Within AM05, Al2BiO5 (space group C2/c) (lattice parameters set to In2BiO5 values) is found to have a theoretical band-gap energy of 0.00 eV. TiAlO3 (space group Pnma) was studied in PBEsol+DMFT, where its largest paramagnetic-state d-shell local moment at long times equals 0.972 μ_B and its max. instantaneous d moment equals 1.320 μ_B. AgSbSe (space group Pnma) (+1.6% uniaxial strain along [001], other dimensions held) was studied in SG4, where its E_strain equals 1.327 meV per atom and its longitudinal stress in uniaxial tension (+) or compression (−) equals 0.958 GPa. Within r2SCAN meta-GGA, trirutile ZnTa2O6 ((100) plane strained biaxially by +1.5%, remaining dimensions unchanged) is found to have an onset energy of strong light absorption (abs. coeff. 10/μm) of 3.856 eV, a 589 nm reflectivity of 16.64 %, an optical constant n at 589 nm of 2.378, an imaginary part of the refractive index at 589 nm of 0.000, an optical constant n at 193 nm of 1.780 and an imaginary part of the refractive index at 193 nm of 1.517. ordered Sn2Te2.5S0.5 (space group C2/m) was studied in BEEF-vdW, where its density of states N(E) averaged over approximately E_F ± 0.2 eV equals 0.246 states/eV per atom. Sr2PtHg (space group R3m) was studied in PET-MAD-S 1.6 (machine-learned potential), where its heat of formation equals -0.60 eV/atom. Within r2SCAN meta-GGA, FePt2Ni (space group P4/mmm) (biaxially strained by +1.5% in the (001) plane) is found to have a strain component in the direction normal to (001) of -1.738 %. Within DFT (PBEsol), Cd3GeO (space group Pm-3m) is found to have a heat of formation of -0.06 eV/atom. CoGaGe (space group Pnma) (-1.5% biaxial strain in the (001) plane) was studied in MACE-MPA-0 (machine-learned potential), where its E_strain equals 3.863 meV per atom and its average in-plane normal stress (+ tensile, − compressive) equals -2.845 GPa. Within MVS, Zr2HfS4Se2 (space group Cm) is found to have a theoretical E_g^dir of 1.437 eV. Within DFT (PBEsol), Zr4Li (space group C2/m) is found to have a volume of 20.7 Å³/atom. Within EAM (force field), Ti4PtAl5 (space group P4/mmm) (remark: doubtful: it relaxed to a cell whose proportions differ from the given one's by over 8%) is found to have a volume of 16.9 Å³/atom. α-O (initial structure: C2/c) was studied in HSE06+D3, where its total magnetic moment per atom equals 1.00 μ_B/atom. Within DFT (PBEsol), Cs2FeSe2O6 (space group R-3m) is found to have an incompressibility of 47 GPa. ordered In0.6Ga0.4P (space group I-4m2) was studied in DFT-LDA (remark: doubtful: it includes the strain energy of another functional's geometry), where its heat of formation equals -0.26 eV/atom. ordered TaMo0.5W0.5S4 (space group Pmm2) was studied in rVV10, where its theoretical band-gap energy equals 0.00 eV. Within r2SCAN+rVV10, Zr5Se6Te4 (space group P-3m1) (-0.5% biaxial strain in the (0001) plane) is found to have a volume of 27.5 Å³/atom. TaPd (space group Pm-3m) was studied in r2SCAN meta-GGA, where its heat of formation equals 0.03 eV/atom. Sr2Pt4Si3 (space group I-4m2) was studied in LAK, where its volume equals 20.0 Å³/atom. Within BEEF-vdW, ScPdGa (space group P-62m) is found to have a volume of 17.7 Å³/atom. Cd4ZnO5 (space group R3m) was studied in r2SCAN meta-GGA, where its heat of formation equals -1.23 eV/atom. SiSe2 (space group P63/mmc) was studied in BEEF-vdW (remark: doubtful: it relaxed to a cell whose proportions differ from the given one's by over 8%), where its volume equals 22.2 Å³/atom. Experimentally, SiSe2 (Ibam) has a volume of 28.25 Å³/atom (diffraction). Sc2SbSe (space group R-3m) was studied in DFT (PBEsol), where its lowest zone-center optical phonon frequency (negative if imaginary) equals 143.5 cm^-1. Within HSE06 hybrid DFT, AgAu2InSn2 (space group P-4m2) is found to have a theoretical band-gap energy of 0.00 eV. NbRuIrCu (space group Pmmm) (+2.4% biaxial strain in the (001) plane, other dimensions held) was studied in vdW-DF, where its density of states N(E) averaged over approximately E_F ± 0.2 eV equals 1.033 states/eV per atom, its average v_F equals 2.681 10⁵ m/s, its E_strain equals 24.35 meV per atom and its average in-plane normal stress (+ tensile, − compressive) equals 10.28 GPa. Within DFT (PBEsol), Mn3Fe2Pd (space group P3m1) (remark: not the ground state; doubtful) is found to have an incompressibility of 218 GPa. Within DFT (PBEsol), TiNb4Mo (space group F-43m) (lattice parameters set to TiV4Mo values) is found to have a density of states N(E) averaged over approximately E_F ± 0.2 eV of 0.714 states/eV per atom, a G_VRH of 75.23 GPa, a VRH-averaged elastic modulus E of 212.1 GPa, an elastic stiffness c11 of 486.9 GPa, an elastic stiffness c12 of 342.9 GPa and an elastic stiffness c44 of 77.46 GPa. CsRb2Ag3As2 (space group R-3m) (biaxially strained by -3% in the (0001) plane) was studied in DD-RSH-CAM, where its theoretical band-gap energy equals 2.14 eV. Within HSEsol, AlSe2 (space group Pa-3) is found to have a theoretical band-gap energy of 0.00 eV. Within DFT (PBEsol), In4Cd3 (space group R-3m) (under 1.5 GPa) is found to have a density of states N(E) averaged over approximately E_F ± 0.2 eV of 0.405 states/eV per atom. Ag2Si3 (space group P-3m1) was studied in AM05, where its heat of formation equals 0.34 eV/atom. Within r2SCAN meta-GGA, Hf2Ni6B (space group Fm-3m) is found to have a volume of 12.0 Å³/atom.